According to r²SCAN+U, KTi₂F₇ (P2/m, no. 10) has a slope of Eg versus pressure of -20.9 meV/GPa, a calculated dE_g/d ln V of 1.70 eV, a calculated derivative of the smallest direct gap with respect to ln V of 1.87 eV, a log-log slope of magnetic moment versus volume of 0.08 and a bulk modulus (K) of 81.6 GPa.

According to r²SCAN+rVV10, Rb₂TlInCl₆ (P2₁/c, no. 14) has a slope of Eg versus pressure of -98.6 meV/GPa, a calculated dE_g/d ln V of 1.87 eV, a calculated derivative of the smallest direct gap with respect to ln V of 1.54 eV and a bulk modulus (K) of 18.9 GPa.

At the r²SCAN+rVV10 level, CsCdAsS3 (P21/c) shows a slope of Eg versus pressure of -109 meV/GPa, a calculated dE_g/d ln V of 1.90 eV, a calculated derivative of the smallest direct gap with respect to ln V of 0.91 eV and a bulk modulus (K) of 17.4 GPa.

According to r²SCAN, Ti₂Mn₂RhIrGe₂ (P4̄m2, no. 115) has a slope of Eg versus pressure of 4.1 meV/GPa, a calculated dE_g/d ln V of -0.95 eV, a calculated derivative of the smallest direct gap with respect to ln V of -0.89 eV and a bulk modulus (K) of 231 GPa.

According to r²SCAN, Ag₂Ru₂O₇ (C2/m, no. 12) has a slope of Eg versus pressure of -33.1 meV/GPa, a calculated dE_g/d ln V of 1.89 eV, a calculated derivative of the smallest direct gap with respect to ln V of 1.56 eV, a log-log slope of magnetic moment versus volume of 0.90 and a bulk modulus (K) of 57.2 GPa.

At the r²SCAN+U level, FeTiF6 (P-1) shows a slope of Eg versus pressure of 4.8 meV/GPa, a calculated dE_g/d ln V of -0.06 eV, a calculated derivative of the smallest direct gap with respect to ln V of -0.10 eV, a log-log slope of magnetic moment versus volume of 0.01 and a bulk modulus (K) of 12.4 GPa.

At the r²SCAN level, Na3AuS2 (R-3c) shows a slope of Eg versus pressure of 78.7 meV/GPa, a calculated dE_g/d ln V of -2.36 eV and a bulk modulus (K) of 30.0 GPa.

According to r²SCAN, beta-MnSe has a slope of Eg versus pressure of -58.9 meV/GPa, a calculated dE_g/d ln V of 3.06 eV, a calculated derivative of the smallest direct gap with respect to ln V of 2.61 eV, a log-log slope of magnetic moment versus volume of 0.22 and a bulk modulus (K) of 52.0 GPa.

At the r²SCAN+rVV10 level, Cs2O2 (Immm) shows a slope of Eg versus pressure of 84.1 meV/GPa, a calculated dE_g/d ln V of -2.38 eV, a calculated derivative of the smallest direct gap with respect to ln V of -2.52 eV and a bulk modulus (K) of 28.3 GPa.

At the r²SCAN level, LuSb2O4Cl (P4/mmm) shows a slope of Eg versus pressure of -21.3 meV/GPa, a calculated dE_g/d ln V of 1.65 eV, a calculated derivative of the smallest direct gap with respect to ln V of 2.36 eV and a bulk modulus (K) of 77.7 GPa.

At the r²SCAN+U level, Mn₂Ti₃Sn(PO₄)₆ (R3, no. 146) shows a slope of Eg versus pressure of -2.3 meV/GPa, a calculated dE_g/d ln V of 0.31 eV, a calculated derivative of the smallest direct gap with respect to ln V of -0.08 eV, a log-log slope of magnetic moment versus volume of 0.09 and a bulk modulus (K) of 137 GPa.

According to r²SCAN, BaC₂O₄ (P1̄, no. 2) has a slope of Eg versus pressure of -108 meV/GPa, a calculated dE_g/d ln V of 2.17 eV and a bulk modulus (K) of 20.0 GPa.

According to r²SCAN, BaCuPd2F8 (P-1) has a slope of Eg versus pressure of 13.7 meV/GPa, a calculated dE_g/d ln V of -0.57 eV, a calculated derivative of the smallest direct gap with respect to ln V of -0.48 eV, a log-log slope of magnetic moment versus volume of 0.26 and a bulk modulus (K) of 41.4 GPa.

According to r²SCAN+U, 3R-CuFeO₂ has a slope of Eg versus pressure of -8.0 meV/GPa, a calculated dE_g/d ln V of 1.19 eV, a calculated derivative of the smallest direct gap with respect to ln V of 0.71 eV, a log-log slope of magnetic moment versus volume of 0.06 and a bulk modulus (K) of 149 GPa. In the lab, it shows a bulk modulus of 156 GPa (3-layer polytype, powder, high-pressure XRD to 10 GPa).

At the r²SCAN+U level, Rb₃ZnNi₂F₉ (P3̄m1, no. 164) shows a slope of Eg versus pressure of 11.0 meV/GPa, a calculated dE_g/d ln V of -0.93 eV, a calculated derivative of the smallest direct gap with respect to ln V of -0.88 eV, a log-log slope of magnetic moment versus volume of 0.02 and a bulk modulus (K) of 84.9 GPa.

At the r²SCAN level, SrNb₂O₄ (Pbcm, no. 57) shows a slope of Eg versus pressure of 22.8 meV/GPa, a calculated dE_g/d ln V of -3.62 eV, a calculated derivative of the smallest direct gap with respect to ln V of -3.90 eV and a bulk modulus (K) of 159 GPa.

According to r²SCAN+rVV10, GdPSeS₃ (P2₁/m, no. 11) has a slope of Eg versus pressure of -113 meV/GPa, a calculated dE_g/d ln V of 2.57 eV, a calculated derivative of the smallest direct gap with respect to ln V of 0.91 eV, a log-log slope of magnetic moment versus volume of 0.01 and a bulk modulus (K) of 22.7 GPa.

According to r²SCAN, Mg₂MnSc₂S₆ (C2/m, no. 12) has a slope of Eg versus pressure of -42.9 meV/GPa, a calculated dE_g/d ln V of 2.85 eV, a calculated derivative of the smallest direct gap with respect to ln V of 3.08 eV, a log-log slope of magnetic moment versus volume of 0.06 and a bulk modulus (K) of 66.6 GPa.

According to r²SCAN, HfTa(AsO₄)₃ (R3c, no. 161) has a slope of Eg versus pressure of 27.1 meV/GPa, a calculated dE_g/d ln V of -2.48 eV, a calculated derivative of the smallest direct gap with respect to ln V of -2.11 eV and a bulk modulus (K) of 91.5 GPa.

At the r²SCAN+U level, MnFe₃V₂(PO₄)₆ (P1, no. 1) shows a slope of Eg versus pressure of 4.0 meV/GPa, a calculated dE_g/d ln V of -0.61 eV, a calculated derivative of the smallest direct gap with respect to ln V of -0.60 eV, a log-log slope of magnetic moment versus volume of 0.14 and a bulk modulus (K) of 151 GPa.

According to r²SCAN, CsLi2BS3 (Pnma) has a slope of Eg versus pressure of -8.0 meV/GPa, a calculated dE_g/d ln V of 0.19 eV, a calculated derivative of the smallest direct gap with respect to ln V of 0.28 eV and a bulk modulus (K) of 23.6 GPa.

At the r²SCAN level, alpha-CaAlF₅ shows a slope of Eg versus pressure of 66.1 meV/GPa, a calculated dE_g/d ln V of -5.59 eV, a calculated derivative of the smallest direct gap with respect to ln V of -5.59 eV and a bulk modulus (K) of 84.7 GPa.

According to r²SCAN, BaAgZnF7 (P21/c) has a slope of Eg versus pressure of -5.9 meV/GPa, a calculated dE_g/d ln V of 0.35 eV, a calculated derivative of the smallest direct gap with respect to ln V of 0.34 eV, a log-log slope of magnetic moment versus volume of 0.00 and a bulk modulus (K) of 58.9 GPa.

At the r²SCAN level, TbBi₂O₄I (P4/mmm, no. 123) (remark: 4f levels left out) shows a slope of Eg versus pressure of 103 meV/GPa, a calculated dE_g/d ln V of -6.82 eV, a calculated derivative of the smallest direct gap with respect to ln V of -7.55 eV and a bulk modulus (K) of 66.0 GPa.

According to r²SCAN+U, Rb₂Co(H₂P₂O₇)₂·2H₂O (P1̄, no. 2) has a slope of Eg versus pressure of -13.3 meV/GPa, a calculated dE_g/d ln V of 0.30 eV, a calculated derivative of the smallest direct gap with respect to ln V of 0.30 eV, a log-log slope of magnetic moment versus volume of -0.01 and a bulk modulus (K) of 22.7 GPa.

According to r²SCAN, double perovskite Ba₂TmNbO₆ (remark: 4f levels left out) has a slope of Eg versus pressure of 15.3 meV/GPa, a calculated dE_g/d ln V of -2.38 eV, a calculated derivative of the smallest direct gap with respect to ln V of -2.38 eV and a bulk modulus (K) of 155 GPa.

At the r²SCAN+U level, LiFe₂F₆ (P4₂nm, no. 102) shows a slope of Eg versus pressure of -16.8 meV/GPa, a calculated dE_g/d ln V of 1.33 eV, a calculated derivative of the smallest direct gap with respect to ln V of 1.17 eV, a log-log slope of magnetic moment versus volume of 0.04 and a bulk modulus (K) of 79.6 GPa.

At the r²SCAN level, BiCrO₄F (C2/m, no. 12) shows a slope of Eg versus pressure of -88.3 meV/GPa, a calculated dE_g/d ln V of 4.69 eV, a calculated derivative of the smallest direct gap with respect to ln V of 3.89 eV and a bulk modulus (K) of 53.0 GPa.

According to r²SCAN+rVV10, Sr₅Bi₂O₂ (P4/mmm, no. 123) has a slope of Eg versus pressure of -9.0 meV/GPa, a calculated dE_g/d ln V of 0.43 eV, a calculated derivative of the smallest direct gap with respect to ln V of 0.43 eV and a bulk modulus (K) of 47.5 GPa.

At the r²SCAN level, CsZn₄P₃ (P4/mmm, no. 123) shows a slope of Eg versus pressure of 12.4 meV/GPa, a calculated dE_g/d ln V of -0.52 eV, a calculated derivative of the smallest direct gap with respect to ln V of -0.52 eV and a bulk modulus (K) of 41.8 GPa.

At the r²SCAN level, tetragonal YOF shows a slope of Eg versus pressure of 27.2 meV/GPa, a calculated dE_g/d ln V of -3.70 eV and a bulk modulus (K) of 136 GPa.

At the r²SCAN level, BaPdO2 (Cmcm) shows a slope of Eg versus pressure of -57.0 meV/GPa, a calculated dE_g/d ln V of 3.94 eV and a bulk modulus (K) of 69.1 GPa.